Simulation summary

Q: What does DFT-PBEsol give for K2NiF4-type Sr$_2$TiO$_4$ (-3% biaxial strain in the (001) plane, other dimensions held) (remark: doubtful)?
A: The directional harmonic mean hole mass ⟨1/m$_h$*⟩⁻¹ is 1.348 m0.

Q: What does DFT (r2SCAN) give for wurtzite BeS?
A: The directional harmonic mean hole mass ⟨1/m$_h$*⟩⁻¹ is 0.586 m0.

Task: estimate the PBEsol+D3 result for zinc-blende CdS (F-43m) (+1.2% biaxial strain in the (001) plane).
Answer: directional harmonic mean hole mass ⟨1/m$_h$*⟩⁻¹ 0.300 m0, energy relative to the unstrained structure 1.034 meV per atom and mean in-plane stress σ$_∥$ (positive = tensile) 0.552 GPa
In the lab, unstrained CdS (wurtzite, zincblende) shows a hole mass of 0.8 m_e (300 K).

Task: estimate the PBE+D3(BJ) result for wurtzite CdTe.
Answer: directional harmonic mean hole mass ⟨1/m$_h$*⟩⁻¹ 0.184 m0
Experimentally, CdTe (F-43m) has a hole mass of 0.72 m_e.

Q: What does DFT (r2SCAN) give for SnZnS2 (P-4m2) (remark: doubtful: the gap is so narrow that the bands may be inverted)?
A: The directional harmonic mean hole mass ⟨1/m$_h$*⟩⁻¹ is 0.400 m0.

Q: What does DFT-PBE give for antifluorite Rb$_2$S (Fm-3m) (-1.6% biaxial strain in the (001) plane) (remark: doubtful)?
A: The directional harmonic mean hole mass ⟨1/m$_h$*⟩⁻¹ is 2.417 m0.

Task: estimate the r2SCAN+rVV10 result for LiYS2 (R-3m).
Answer: directional harmonic mean hole mass ⟨1/m$_h$*⟩⁻¹ 0.899 m0

Q: What does DFT (LDA) give for zincblende ZnSe (F-43m) (+1% uniaxial strain along [001])?
A: The directional harmonic mean hole mass ⟨1/m$_h$*⟩⁻¹ is 0.198 m0.
Measurements on unstrained ZnSe (zincblende, F-43m) find a hole mass of 0.6 m_e (300 K).

Q: What does DFT-PBEsol give for tetragonal GaAl$_2$P$_3$ (I-4m2) (+1.6% uniaxial strain along [001], other dimensions held)?
A: The directional harmonic mean hole mass ⟨1/m$_h$*⟩⁻¹ is 0.301 m0, the energy relative to the unstrained structure is 1.996 meV per atom and the uniaxial stress σ (positive in tension) is 2.046 GPa.

Q: What does rev-vdW-DF2 give for B1 CaO?
A: The directional harmonic mean hole mass ⟨1/m$_h$*⟩⁻¹ is 0.833 m0.

Task: estimate the LDA (VWN) result for LiBaAs (P-6m2) (at 1.5 GPa).
Answer: directional harmonic mean hole mass ⟨1/m$_h$*⟩⁻¹ 0.130 m0

Q: What does DFT (LDA) give for Ca4Se3O (Pm-3m)?
A: The directional harmonic mean hole mass ⟨1/m$_h$*⟩⁻¹ is 0.472 m0, the G$_{Hill}$ is 42.64 GPa, the Hill-averaged Young's modulus is 104.6 GPa, the highest Γ-point phonon frequency of the simulation cell is 269.6 cm^-1, the Poisson's ratio (Hill) is 0.226 and the longitudinal wave velocity of the polycrystalline aggregate is 5.557 km/s.

Task: estimate the DFT-PBEsol result for SrBe2N2 (I4/mcm).
Answer: directional harmonic mean hole mass ⟨1/m$_h$*⟩⁻¹ 2.535 m0

Task: estimate the DFT-PBEsol result for B1 SrSe (-2.4% uniaxial strain along [110], other dimensions held).
Answer: directional harmonic mean hole mass ⟨1/m$_h$*⟩⁻¹ 0.397 m0, energy relative to the unstrained structure 4.769 meV per atom and uniaxial stress σ (positive in tension) -2.113 GPa

Q: What does GLLB-SC give for tetragonal TiSnS$_4$ (I-4) (on the lattice of ZrSnS4)?
A: The directional harmonic mean hole mass ⟨1/m$_h$*⟩⁻¹ is 1.150 m0.

Q: What does DFT-PBEsol give for cubic ordered CuBr$_{0.75}$Cl$_{0.25}$ (P-43m)?
A: The directional harmonic mean hole mass ⟨1/m$_h$*⟩⁻¹ is 0.439 m0, the G$_{Hill}$ is 11.61 GPa, the Hill-averaged Young's modulus is 32.59 GPa, the highest Γ-point phonon frequency of the simulation cell is 225.9 cm^-1, the ΔH$_{mix}$ relative to CuBr (F-43m) and CuCl (F-43m) is 3.003 meV per atom and the Poisson's ratio (Hill) is 0.403.

Task: estimate the DFT-PBEsol result for GaAlN2 (R-3m) (on the lattice of InAlN2).
Answer: directional harmonic mean hole mass ⟨1/m$_h$*⟩⁻¹ 0.868 m0

Task: estimate the TASK result for Na3As-type Li$_3$P.
Answer: directional harmonic mean hole mass ⟨1/m$_h$*⟩⁻¹ 0.755 m0

Task: estimate the DFT-PBE result for α-Zr$_2$N$_2$S (-1% biaxial strain in the (0001) plane).
Answer: directional harmonic mean hole mass ⟨1/m$_h$*⟩⁻¹ 0.406 m0, energy relative to the unstrained structure 3.082 meV per atom and mean in-plane stress σ$_∥$ (positive = tensile) -3.389 GPa

Q: What does GLLB-SC give for c-BP?
A: The directional harmonic mean hole mass ⟨1/m$_h$*⟩⁻¹ is 0.282 m0.

Q: What does DFT-PBEsol give for CsAu (Pm-3m) (-1.2% uniaxial strain along [001])?
A: The directional harmonic mean hole mass ⟨1/m$_h$*⟩⁻¹ is 0.135 m0, the energy relative to the unstrained structure is 0.249 meV per atom and the uniaxial stress σ (positive in tension) is -0.172 GPa.

Task: estimate the DFT-PBEsol result for rhombohedral Al4C3 (R-3m) (at 10 GPa).
Answer: directional harmonic mean hole mass ⟨1/m$_h$*⟩⁻¹ 0.782 m0, G$_{Hill}$ 123.0 GPa, Hill-averaged Young's modulus 307.1 GPa, elastic modulus C$_{11}$ 383.7 GPa and elastic modulus C$_{12}$ 159.1 GPa

Q: What does DFT-PBEsol give for BN (F-43m) (+0.5% biaxial strain in the (111) plane)?
A: The directional harmonic mean hole mass ⟨1/m$_h$*⟩⁻¹ is 0.520 m0, the G$_{Hill}$ is 383.7 GPa, the Hill-averaged Young's modulus is 857.2 GPa, the energy relative to the unstrained structure is 0.937 meV per atom and the mean in-plane stress σ$_∥$ (positive = tensile) is 5.194 GPa.
In the lab, unstrained BN (cubic, F-43m) shows a shear modulus of 405 GPa (polycrystal, 298 K) and a Young's modulus of 850 GPa (polycrystal, bulk, 100 nm indent depth, nanoindentation).

Task: estimate the DFT (LDA) result for 3R-AgInO$_2$ (remark: doubtful: the gap is so narrow that the bands may be inverted).
Answer: directional harmonic mean hole mass ⟨1/m$_h$*⟩⁻¹ 0.742 m0

Q: What does DFT-PBEsol give for zincite (ZnO) (at 2 GPa)?
A: The directional harmonic mean hole mass ⟨1/m$_h$*⟩⁻¹ is 0.416 m0, the G$_{Hill}$ is 37.81 GPa, the Hill-averaged Young's modulus is 105.0 GPa, the elastic modulus C$_{11}$ is 209.3 GPa and the elastic modulus C$_{12}$ is 136.5 GPa.
As measured, ZnO (P63mc) at ambient pressure has a shear modulus of 45.6 GPa (polycrystal, 298 K), a Young's modulus of 124 GPa (298 K), a C11 of 209.7 GPa (single crystal) and a C12 of 121.1 GPa (single crystal, 300 K). As measured, ZnO (wurtzite, P63mc) at ambient pressure has a hole mass of 0.59 m_e (single value).

Task: estimate the DFT (r2SCAN) result for cubic BAs (F-43m) (at 6 GPa).
Answer: directional harmonic mean hole mass ⟨1/m$_h$*⟩⁻¹ 0.220 m0

Q: What does r2SCAN+D4 give for LiBePS4 (I-4)?
A: The directional harmonic mean hole mass ⟨1/m$_h$*⟩⁻¹ is 1.164 m0.

Q: What does vdW-DF give for 2H-ZnS (-1% uniaxial strain along [0001])?
A: The directional harmonic mean hole mass ⟨1/m$_h$*⟩⁻¹ is 0.421 m0, the energy relative to the unstrained structure is 0.572 meV per atom and the uniaxial stress σ (positive in tension) is -0.786 GPa.
When unstrained ZnS (P63mc) is measured, the hole mass is 1.4 m_e (along c, top).

Task: estimate the SCAN result for cubic InP (F-43m) (+1.5% uniaxial strain along [001]).
Answer: directional harmonic mean hole mass ⟨1/m$_h$*⟩⁻¹ 0.153 m0, energy relative to the unstrained structure 1.169 meV per atom and uniaxial stress σ (positive in tension) 1.160 GPa
Experimentally, unstrained InP (F-43m) has a hole mass of 0.56 m_e (300 K).

Q: What does WC give for rhombohedral ordered In$_{0.5}$Al$_{0.5}$N (R3m)?
A: The directional harmonic mean hole mass ⟨1/m$_h$*⟩⁻¹ is 0.335 m0.

Q: What does vdW-DF2 give for cubic double perovskite Pb$_2$MgWO$_6$ (on the lattice of Ba2MgWO6) (remark: doubtful)?
A: The directional harmonic mean hole mass ⟨1/m$_h$*⟩⁻¹ is 1.972 m0.

Task: estimate the DFT (LDA) result for cubic Rb$_3$AgBr$_4$ (Pm-3m) (remark: doubtful).
Answer: directional harmonic mean hole mass ⟨1/m$_h$*⟩⁻¹ 0.932 m0